DFT results

hybrid DFT (HSE06) gives Si3F10 (Pm) a volume of 19.8 Å³/atom.

DFT (r2SCAN) predicts that YRh(BO3)2 (R32) has a volume of 10.4 Å³/atom.

Boltzmann equation in PET-OMat, on a structure that the potential relaxed and DFT didn't gives Ba2VSbO6 (Fm-3m) (temperature: 300, grain: 50) a mean lattice thermal conductivity in grains of 50 nm at 300 K by the Boltzmann equation in a learned potential of 3.57 W/(m K).

DFT (r2SCAN) gives zircon-type yttrium orthoarsenate a shear modulus of 60 GPa and a Young's modulus of 157 GPa.

r2SCAN+U gives Ag2NiO3 (C2/m) a shear modulus of 35 GPa and a Young's modulus of 96 GPa.

DFT (r2SCAN) gives Li2CrO3 (C2/m) a volume of 8.2 Å³/atom.

r2SCAN+rVV10 predicts that InSb3O6 (P21) has a shear modulus of 22 GPa and a Young's modulus of 53 GPa.

Meep, on r2SCAN with the gap of G0W0@r2SCAN gives pyrite-type MgSe2 (Pa-3) (gap: G0W0, wavelength: 193, period: 100, width: 30, height: 150) a wire-grid extinction ratio at 193 nm of 37.7 dB and a wire-grid transmittance at 193 nm of 20 %.

DFT (r2SCAN) predicts that MgScCrS4 (001) (Imma) has a surface energy of 0.66 J/m2.

AMSET without the carriers' screening of phonons (r2SCAN's bands fitted to HSE06's, with spin-orbit coupling) gives Pb2Ce2N2Se3 (R-3m) (temperature: 600, bands: hse06, carriers: electrons, doping: 19) a mobility of electrons at 600 K by AMSET of 0.0 cm²/(V s), a mobility of electrons at 600 K by AMSET along the second-best axis of 0.0 cm²/(V s), a share of polar phonons in the pure crystal's scattering of electrons at 600 K of 73 %, a rate at which polar phonons scatter electrons in the pure crystal at 600 K of 292.9 per ps, a mobility with 10¹⁹ electrons per cm³ at 600 K by AMSET of 0.0 cm²/(V s) and a conductivity with 10¹⁹ electrons per cm³ at 600 K by AMSET of 0.00 S/cm.

r2SCAN+U predicts that ordered Na0.5Li0.5Ag3NiPdO6 (R3) has an energy above competing phases of 32 meV/atom.

optB86b-vdW predicts that Mg4BiSb2Te (R-3m) has a net magnetic moment of 0.00 μB/atom.

DFT (r2SCAN) predicts that Ca2LaGeN (P4/mbm) has a volume of 23.0 Å³/atom.

a learned potential, harmonic, on a structure that the potential relaxed and DFT didn't predicts that KNdO2 (P6_3/mmc) has a lowest optical phonon at Γ (negative if imaginary) by a learned potential of 41 cm⁻¹, a highest phonon at Γ without the LO shift by a learned potential of 467 cm⁻¹, a lowest phonon among the waves that double the cell (negative if imaginary) by a learned potential of 27 cm⁻¹, a most imaginary phonon (negative, or 0 if there is none) by a learned potential of 0 cm⁻¹, a top of the phonon spectrum by a learned potential of 503 cm⁻¹ and a mean phonon frequency by a learned potential of 233 cm⁻¹.

r2SCAN+DMFT at 600 K gives vanadium(IV) oxide(M) a resistivity's change with a tenth of the assumed scattering rate of 40 % and a paramagnet's electronic thermal conductivity at 600 K by DMFT of 5.9 W/(m K).

DFT (r2SCAN) predicts that Li2CaTiO4 (001) (I-42m) has a surface energy of 0.83 J/m2.

hybrid DFT (HSE06) gives Ba7Hf(BO3)6 (R-3) a calculated band gap of 6.00 eV.

hybrid DFT (HSE06) predicts that hexagonal Y2O2S (P-3m1) has a calculated band gap of 4.12 eV. When it is measured, the band gap is 4.8 eV.

hybrid DFT (HSE06) predicts that chalcopyrite BeCN2 (temperature: 300, grain: 20) has a lattice thermal conductivity along c at 300 K by the Boltzmann equation in HSE06 of 525.64 W/(m K).

DFT (r2SCAN) gives TlPbLaSi3O9 (P-1) a bulk modulus of 52 GPa.

DFT (r2SCAN) predicts that Co2Be9B (R3m) has a net magnetic moment of 0.00 μB/atom.

DFT (r2SCAN) predicts that Re3H (R-3c) has a net magnetic moment of 0.00 μB/atom.

DFT (r2SCAN) predicts that Cu2V6O15 (P-1) (remark: the magnetic order is undecided) has a largest atomic moment of 0.40 μB, a magnetisation of 0.03 T, a size of the spin polarisation at Fermi level of 17 % and a lead of parallel spins over the best other order of -3 meV per magnetic atom.

DFT (PBEsol) gives ScTi2Os3 (P4/mmm) a net magnetic moment of 0.00 μB/atom.